[vdW-DF2] trirutile NiTa2O6: atomic volume = 12.2 Å3/atom [lab value: volume 11.33 Å³/atom (diffraction)]
[revTPSS] orthorhombic I in Cmce: atomic volume = 45.5 Å3/atom [lab value: volume 42.63 Å³/atom (diffraction)]
[MS2] CaFeSi2O6 in C2/c: atomic volume = 10.6 Å3/atom [lab value: volume 11.25 Å³/atom (diffraction)]
[PBE+D3] MoSi2-type Hf2Cu: atomic volume = 18.2 Å3/atom [lab value: volume 18.64 Å³/atom (diffraction)]